DFT results

When NbVN2 (Pmm2) (-1% uniaxial strain along [100]) is calculated with DFT-PBEsol, the lattice constant a is 2.813 Å, the lattice constant b is 5.497 Å, the lattice constant c is 9.836 Å, the density is 7.503 g/cm³, the mean distance to the nearest neighbour is 2.099 Å and the shortest distance from Nb to its first shell of neighbours is 2.137 Å.
When Hf2ZrCN2 (I4/mmm, #139) ((001) in-plane biaxial strain of -2.4%) is calculated with DFT-PBE, the volume is 11.7 Å³/atom.
We ran DFT-PBE on ScMnNi4In2 (R-3m, #166) ((0001) in-plane biaxial strain of +0.75%) and found that its volume is 14.9 Å³/atom.
When GaInAsSb (C2/m, #12) is calculated with PW91, the volume is 24.3 Å³/atom.
We ran MACE-MPA-0+D3(BJ) (machine-learned potential) on Sc3In2AlN6 (C2/m, #12) ((001) in-plane biaxial strain of -1.6%) and found that its energy relative to the unstrained cell is 7.283 meV/atom and its mean in-plane stress, positive in tension is -6.703 GPa.
When L10 NiFe (P4/mmm, #123) is calculated with DFT (LDA), the density of states within about 0.2 eV of the Fermi level is 0.658 states/eV per atom, the mean Fermi velocity is 4.354 10⁵ m/s, the spin polarisation near the Fermi level is -43.64 % and the largest spin moment on one atom is 2.580 μB. In experiments on Fe0.5Ni0.5 (alloy, Fm-3m), the ordered moment is 2.54 μB (single crystal, for Fe, 300 K, disordered, neutron scattering).
When In3GaSe3S (P3m1, #156) is calculated with r2SCAN+rVV10, the calculated smallest direct gap is 0.844 eV.
We ran PBE0@PBE on SnZnGe2N4 (Cm, #8) and found that its calculated smallest direct gap is 2.143 eV.
We ran DFT-PBEsol on HfZr3O8 (P-4m2, #115) ((001) in-plane biaxial strain of -0.75%) and found that its strain normal to the (001) plane is 0.332 %.
When RhSi (P21/c) (-0.5% biaxial strain in the (100) plane) is calculated with DFT-r2SCAN (remark: doubtful), the density of states within about 0.2 eV of the Fermi level is 0.078 states/eV per atom.
When ZrI4 (P2/c, #13) is calculated with DFT-PBEsol, the calculated smallest direct gap is 1.752 eV.
We ran DFT-PBEsol on TiNb2N3 (P4/mmm, #123) ([110]–[001] shear strain: +1.12%) and found that its density of states within about 0.4 eV of the Fermi level is 0.464 states/eV per atom, its energy relative to the unstrained cell is 0.358 meV/atom and its shear stress is 1.105 GPa.
When Zn2GeSiN4 (P21, #4) ((100) in-plane biaxial strain of +1.5%) is calculated with PBE+D3, the calculated smallest direct gap is 2.523 eV.
When InSe (Pnnm, #58) is calculated with DFT-PBEsol, the volume is 25.4 Å³/atom.
We ran PBE+D3 on KI (P63/mmc) (at 1 GPa) and found that its volume is 41.9 Å³/atom. In experiments on KI (Fm-3m) at ambient pressure, the volume is 44.09 Å³/atom (diffraction).
We ran DFT-r2SCAN on TaMo2N3 (P-3m1, #164) (pressurized to 3 GPa) and found that its change in volume is -0.864 %.
We ran DFT-r2SCAN on Fe3Co3Cd2C2 (P4mm, #99) and found that its net moment is 1.05 μB/atom.
We ran DFT-PBE on NbZrO4 (P-4m2, #115) and found that its volume is 11.1 Å³/atom.
When PdCo2NiSi8 (C2/m, #12) is calculated with GFN1-xTB (tight binding), the volume is 14.7 Å³/atom.
When Ir3Te5Se (Cm, #8) ((010) in-plane biaxial strain of +0.8%) is calculated with DFT-PBE, the longest distance from Ir to its first shell of neighbours is 2.755 Å and the strain normal to the (010) plane is -0.503 %.
When In4Ga3ScN8 (Pm) is calculated with GFN1-xTB (tight binding) (remark: without LO-TO splitting), the top optical phonon is 563 cm-1.
We ran DFT-PBE on KGaF4 (I-4m2, #119) and found that its shear modulus (Hill average) is 7.45 GPa, its Young's modulus (Hill average) is 19.64 GPa, its elastic constant C11 is 36.09 GPa, its elastic constant C12 is 18.88 GPa and its elastic constant C13 is 8.30 GPa.
We ran rev-vdW-DF2 on BaSnS2 (P21/c, #14) and found that its hole mass (harmonic mean over directions) is 0.479 m_e.
When Al2PSb (P3m1, #156) is calculated with DFT-PBEsol, the density is 3.490 g/cm³, the mean distance to the nearest neighbour is 2.452 Å, the lattice constant a is 4.095 Å, the lattice constant c is 6.773 Å and the mean distance from the Al site to its 4 nearest neighbours is 2.524 Å.
When TiW2ZrSi4 (Pmm2, #25) is calculated with SevenNet-l3i5 (machine-learned potential) (remark: without LO-TO splitting), the top optical phonon is 387 cm-1.
We ran PET-OMat-S+D3(BJ) (machine-learned potential) on cubic PbTiO3 (Pm-3m, #221) and found that its lowest optical phonon at the zone centre (negative if imaginary) is -167.7 cm⁻¹.
We ran PET-OMat-S (machine-learned potential) on Y3Sc2Al2N7 (R3m, #160) ((0001) biaxial strain, ε∥ = -1.5%, ε⊥ = 0) and found that its energy relative to the unstrained cell is 7.818 meV/atom and its mean in-plane stress, positive in tension is -7.209 GPa.
We ran DFT-PBE on Hg4GeS6 (Cc, #9) ((001) in-plane biaxial strain of -1.5%) and found that its lattice constant a is 12.49 Å, its lattice constant b is 7.236 Å, its lattice constant c is 12.84 Å, its density is 6.479 g/cm³, its mean distance to the nearest neighbour is 2.406 Å and its shortest distance from Ge to its first shell of neighbours is 2.209 Å. In experiments on unstrained Hg4GeS6 (low-temperature monoclinic, Cc), the density is 6.92 g/cm³ (calculated from lattice parameters, X-ray density).
We ran DFT-PBEsol on Sc3InAlN5 (R3m, #160) ((0001) in-plane biaxial strain of +1%) and found that its strain normal to the (0001) plane is -0.453 %.
When TiF2Cl2 (Cmmm) (-0.5% biaxial strain in the (010) plane) is calculated with rev-vdW-DF2, the volume is 22.5 Å³/atom.
We ran DFT-PBE on Sc2GaN3 (C2/m, #12) and found that its lattice constant a is 16.18 Å, its lattice constant b is 3.142 Å, its lattice constant c is 5.456 Å, its density is 5.076 g/cm³, its mean distance to the nearest neighbour is 2.189 Å and its β of the conventional cell is 108.0 °.
We ran PW91 on WNiAl3 (I4mm) (at 10 GPa) and found that its density of states within about 0.2 eV of the Fermi level is 0.615 states/eV per atom.